At the r2SCAN meta-GGA level, LaCu2O4 in I41/a shows a gap slope with pressure of -5.7 meV/GPa, a computed gap slope with log volume of 0.88 eV, a computed least direct gap slope with log volume of 0.90 eV, a log moment slope with log volume of 0.12 and a hydrostatic bulk modulus of 152 GPa.
According to r²SCAN+rVV10, BaCaMgSe3 in #63 has a gap slope with pressure of -53.6 meV/GPa, a computed gap slope with log volume of 1.93 eV, a computed least direct gap slope with log volume of 1.34 eV and a hydrostatic bulk modulus of 36.0 GPa.
At the r2SCAN meta-GGA level, LiSbS2 in C2/c shows a gap slope with pressure of -261 meV/GPa, a computed gap slope with log volume of 7.31 eV, a computed least direct gap slope with log volume of 5.82 eV and a hydrostatic bulk modulus of 28.0 GPa.
According to r2SCAN meta-GGA, alpha-MgH2 has a gap slope with pressure of 11.2 meV/GPa, a computed gap slope with log volume of -0.58 eV, a computed least direct gap slope with log volume of -2.93 eV and a hydrostatic bulk modulus of 51.6 GPa. Measurements on it find a bulk modulus of 45 GPa (TiO2 type).
According to r²SCAN+rVV10, Cs2Cd2Te2S in #12 has a gap slope with pressure of 29.7 meV/GPa, a computed gap slope with log volume of -0.63 eV, a computed least direct gap slope with log volume of -2.20 eV and a hydrostatic bulk modulus of 21.1 GPa.
According to r²SCAN+rVV10, GaTe in #166 has a gap slope with pressure of -218 meV/GPa, a computed gap slope with log volume of 5.09 eV, a computed least direct gap slope with log volume of 0.40 eV and a hydrostatic bulk modulus of 23.4 GPa. In the lab, GaTe (C2/m) shows a bulk modulus of 36.1 GPa (high-pressure diffraction).
According to r2SCAN meta-GGA, YAg2SbS4 in #10 has a gap slope with pressure of -46.3 meV/GPa, a computed gap slope with log volume of 3.07 eV, a computed least direct gap slope with log volume of -0.03 eV and a hydrostatic bulk modulus of 66.4 GPa.
At the r2SCAN meta-GGA level, Sn2O(CN2) in #56 shows a gap slope with pressure of -261 meV/GPa, a computed gap slope with log volume of 5.84 eV, a computed least direct gap slope with log volume of 4.94 eV and a hydrostatic bulk modulus of 22.4 GPa.
At the r2SCAN meta-GGA level, MgZrO3 in #62 shows a gap slope with pressure of 14.1 meV/GPa, a computed gap slope with log volume of -2.46 eV, a computed least direct gap slope with log volume of -2.46 eV and a hydrostatic bulk modulus of 174 GPa.
According to r²SCAN+U, CrP3O9 in #14 has a gap slope with pressure of 66.6 meV/GPa, a computed gap slope with log volume of -3.57 eV, a computed least direct gap slope with log volume of -3.57 eV, a log moment slope with log volume of 0.01 and a hydrostatic bulk modulus of 53.5 GPa.
According to r2SCAN meta-GGA, SrNbVO6 in #143 has a gap slope with pressure of 4.2 meV/GPa, a computed gap slope with log volume of -0.36 eV, a computed least direct gap slope with log volume of -0.31 eV and a hydrostatic bulk modulus of 86.9 GPa.
At the r²SCAN+rVV10 level, InSeF in C2/m shows a gap slope with pressure of -136 meV/GPa, a computed gap slope with log volume of 2.75 eV, a computed least direct gap slope with log volume of 0.78 eV and a hydrostatic bulk modulus of 20.2 GPa.
According to r2SCAN meta-GGA, hilgardite-1A (Ca2B5O9Cl·H2O) in #1 has a gap slope with pressure of 61.3 meV/GPa, a computed gap slope with log volume of -5.20 eV, a computed least direct gap slope with log volume of -5.11 eV and a hydrostatic bulk modulus of 84.9 GPa.
At the r²SCAN+rVV10 level, GdFe(CN)6·4H2O in Cmcm shows a gap slope with pressure of -48.4 meV/GPa, a computed gap slope with log volume of 1.83 eV, a computed least direct gap slope with log volume of 2.35 eV, a log moment slope with log volume of 0.01 and a hydrostatic bulk modulus of 37.7 GPa.
According to r2SCAN meta-GGA, Na2CuP2O7 in #15 has a gap slope with pressure of 6.8 meV/GPa, a computed gap slope with log volume of -0.32 eV, a computed least direct gap slope with log volume of -0.29 eV, a log moment slope with log volume of -0.01 and a hydrostatic bulk modulus of 46.7 GPa.
According to r2SCAN meta-GGA, Cs2Mo3O9(TeO3) in #173 has a gap slope with pressure of -37.6 meV/GPa, a computed gap slope with log volume of 1.61 eV, a computed least direct gap slope with log volume of 1.48 eV and a hydrostatic bulk modulus of 42.7 GPa.